WMo2, slab cut parallel to the (001) plane, ~13 Å thick ({110} of the parent cubic lattice)
functional: PBE
density of states within about 0.2 eV of the Fermi energy: 0.774 states/eV per atom

tetragonal K5BaSrSb3 (I-4m2)
functional: r²SCAN
mean atomic volume: 43 A^3/atom

tetragonal MgCuO2 (I41/amd), (001) surface plane, thickness t = 6.8 Å
functional: PBE
calculated electronic band gap: 0.0 eV

hexagonal manganese diboride (MnB2) (P6/mmm), point defect V(B)[0], 24 atoms per supercell
functional: PBEsol
density of states within about 0.4 eV of the Fermi energy: 0.341 states/eV per atom
total spin moment per cell: 0.001 μ_B
maximum local spin moment: 2.057 μ_B

rhombohedral PtTe (R-3m), (11-20) surface plane, thickness t = 4.0 Å
functional: PET-MAD-S 1.6 (machine-learned potential)
E_surf: 0.9 J/m²

cubic PtPdSi (F-43m), point defect Fe(Pd), substitution level 1/8
functional: PBE
density of states within about 0.4 eV of the Fermi energy: 0.337 states/eV per atom

MgO (Fm-3m), neutral O vacancy, 54-atom cell, Mg-rich
functional: LDA
remark: doubtful: it includes the strain energy of another functional's geometry
formation energy: 1.5 eV

Sr2HfSiO6 (Fm-3m), (110) surface, 10.9 Å film
functional: r²SCAN
mean nearest-neighbor separation: 1.967 Å
slab thickness between the outermost nuclei: 10.67 Å
smallest interatomic separation: 1.632 Å

monoclinic NbVAs4 (Cm)
functional: PBE
bulk elastic modulus: 123 GPa

monoclinic Nb3MoS8 (Cm)
functional: PET-OMat-S (machine-learned potential)
remark: doubtful: it includes the strain energy of another functional's geometry
formation energy: -1.0 eV/atom

rhombohedral nickel oxide (NiO) (R-3m), point defect Sb(Ni), substitution level 1/14
functional: PW91
remark: doubtful: the moment doesn't fit the electron count, so bands are partly filled on this k-mesh
total spin moment per cell: 1.49 μ_B
maximum local spin moment: 1.327 μ_B

rhombohedral Sc4InN5 (R-3m)
functional: PET-OMat-S (machine-learned potential)
Hill-averaged shear modulus GH: 124.4 GPa
E_VRH: 305.3 GPa
elastic stiffness c11: 376.7 GPa
elastic stiffness c12: 100.3 GPa
elastic stiffness c13: 88.25 GPa
elastic stiffness c33: 372.0 GPa

monoclinic Ni2GeSi (P21/m)
functional: r2SCAN+rVV10
density of states within about 0.4 eV of the Fermi energy: 0.293 states/eV per atom

trigonal GaAl2Sb3 (P3m1), point defect V(Al)[0] (site 2 of 2), 24-atom supercell, referenced to the pure elements
functional: revPBE
remark: doubtful: it includes the strain energy of another functional's geometry
formation energy: 2.1 eV

sapphire (alumina), (0001) surface plane, thickness t = 8.7 Å
functional: r2SCAN+D4
remark: doubtful: it includes the strain energy of another functional's geometry
E_surf: 2.0 J/m²
experiment: Al2O3 (R-3c): mean surface energy = 1 J/m² (from equilibrium with liquid nickel, sessile drop)

alpha-PtO2 (P-3m1), sheet, 1 layer
functional: LDA (VWN)
calculated smallest direct gap: 2.119 eV

rhombohedral LiAlPI (R3m)
functional: WC
remark: doubtful
density of states within about 0.2 eV of the Fermi energy: 0.140 states/eV per atom

monoclinic hafnium oxide, point defect P(O) (3-fold site), substitution level 1/16
functional: HSE06@PBE
calculated max. energy gap near EF: 1.922 eV
calculated E_LUMO − E_HOMO: 1.782 eV
total spin moment per cell: 1 μ_B
maximum local spin moment: 0.261 μ_B
experiment: undoped HfO2 (monoclinic, P21/c): band gap = 5.7 eV

titanium disulfide (TiS2), point defect Sb(Ti) in a sheet, substitution level 1/12
functional: LDA
remark: doubtful
energy of substitution: 4.1 eV

tetragonal scheelite BiVO4 (I41/a), (001) surface, 8.7 Å film
functional: PBE
remark: doubtful: it includes the strain energy of another functional's geometry
E_surf: 0.5 J/m²

RuPtO4 (Cmmm), neutral Pt vacancy, 24-atom cell
functional: PBE
density of states within about 0.4 eV of the Fermi energy: 0.540 states/eV per atom

rhombohedral WSSe (R3m), 2D form, 3 monolayers
functional: SCAN
remark: doubtful
ionization potential: 3.7 eV

rhombohedral ScGaIn2O6 (R3)
functional: LDA
Hill-averaged shear modulus GH: 75.61 GPa
E_VRH: 200.9 GPa
elastic stiffness c11: 329.2 GPa
elastic stiffness c12: 171.7 GPa
elastic stiffness c13: 131.1 GPa
elastic stiffness c33: 257.5 GPa

scheelite-type hafnium germanate, point defect V(Hf)[0], 24 atoms per supercell
functional: PBE
average outward movement of the atoms coordinating the defect site: 0.208 Å
max. displacement of host atoms: 0.458 Å

ilmenite-type magnesium metagermanate (R-3)
functional: PBE+U
mean atomic volume: 10 A^3/atom
experiment: volume = 9.67 Å³/atom (diffraction)

tetragonal CdSn2CuO4 (P4mm)
functional: r2SCAN+D3(BJ)
mean atomic volume: 14 A^3/atom

Ce2O3 (P-3m1), (0001) surface, 5.9 Å film
functional: r²SCAN
remark: doubtful
work function φ: 2.4 eV
experiment: Ce2O3 (phase not stated): work function = 3.21 eV (1700 K, effective work function, thermionic emission)

HgGeSb2Te5 (P3m1), neutral O interstitial, 36-atom cell, from the pure elements
functional: PBEsol
remark: doubtful: it includes the strain energy of another functional's geometry
formation energy: -1.0 eV

Ga2TeSe (R3m), sheet, 1 layer
functional: HSE06@PBE
remark: doubtful
ionization potential: 5.4 eV

monoclinic GeSiO4 (P2/c), (001) surface plane, thickness t = 9.3 Å
functional: vdW-DF-C09
remark: doubtful: it includes the strain energy of another functional's geometry
E_surf: 2.0 J/m²

ZrTi2N3 (Immm)
functional: PET-OMat-S (machine-learned potential)
remark: without LO-TO splitting
highest Γ-point phonon frequency: 551 cm-1

cubic Ca3PbF8 (Pm-3m), point defect O(i)[0], 24-atom supercell, referenced to the pure elements
functional: PBE
remark: doubtful: a label or description may not fit the structure that was computed
formation energy: 3.4 eV